Simulation summary

rigid-ion Morse (force field) predicts that rock-salt MgO has a compression modulus of 169 GPa. Measurements on MgO (Fm-3m) find a bulk modulus of 162.8 GPa (single crystal, adiabatic, ultrasonic).
GGA-PBE gives Ge3N8Si3 [Imm2, orthorhombic] ((100) in-plane biaxial strain of +0.75%) an atomic volume of 9 A^3/atom.
r2SCAN meta-GGA predicts that In6N5P [P3m1, trigonal] ((0001) in-plane biaxial strain of -1.6%) has an atomic volume of 17 A^3/atom.
PET-OMat-S (machine-learned potential) gives MoSn2 [P6_222, hexagonal] a minimum optical phonon frequency ω_min at the Γ point (imaginary modes negative) of 79.26 cm^-1.
GGA-PBE predicts that AlB2As3 [Cmc21] (at 16 GPa) has a density of states N(E) averaged over approximately E_F ± 0.4 eV of 0.070 states/eV per atom.
EAM (force field) gives Co7Ta6 [R-3m, rhombohedral] (shear strain of +4.5% between the [11-20] and [1-100] directions) an E(ε) − E(0) of 5.197 meV/atom and a shearing stress of 2.656 GPa.
r²SCAN+rVV10 predicts that N4Nb2TaZr [P-6m2, hexagonal] has a density of states N(E) averaged over approximately E_F ± 0.2 eV of 0.227 states/eV per atom.
GGA-PBEsol predicts that CdS2SeZn2 [P3m1, trigonal] has a minimum optical phonon frequency ω_min at the Γ point (imaginary modes negative) of 42.45 cm^-1.
LDA (VWN) predicts that PbTe2Zn [I4/mcm, tetragonal] has a density of states N(E) averaged over approximately E_F ± 0.2 eV of 0.506 states/eV per atom.
SCAN predicts that AlCo8Ta3 [C2/m, monoclinic] (remark: doubtful: it includes the strain energy of another functional's geometry) has a formation energy of -0.2 eV atom⁻¹.
GFN1-xTB (tight binding) predicts that C3Si2 [R3m, rhombohedral] (remark: doubtful: it relaxed to a cell whose proportions differ from the given one's by over 8%) has a density of states N(E) averaged over approximately E_F ± 0.2 eV of 0.119 states/eV per atom.
MACE-MPA-0 (machine-learned potential) gives BaLi4N2 [I4_1/amd, tetragonal] an atomic volume of 15 A^3/atom.
GGA-PBE predicts that AlAsGaSb [R3m, rhombohedral] ((0001) in-plane biaxial strain of -1%) has an E(ε) − E(0) of 2.302 meV/atom and an average in-plane normal stress (+ tensile, − compressive) of -1.323 GPa.
SCAN gives Pb3Sr [Pm-3m, cubic] ((111) in-plane biaxial strain of +3%) an atomic volume of 32 A^3/atom. Measurements on unstrained Pb3Sr (P4/mmm) find a volume of 30.84 Å³/atom (diffraction).
r2SCAN meta-GGA predicts that Ge2MnO6Rb2 [C222_1, orthorhombic] has a magnetic moment of 0.5 μB/atom.
r²SCAN+D3(BJ) gives LiAsO3 [R3m] an atomic volume of 14 A^3/atom. In the lab, LiAsO3 (R-3) shows a volume of 9.48 Å³/atom (diffraction).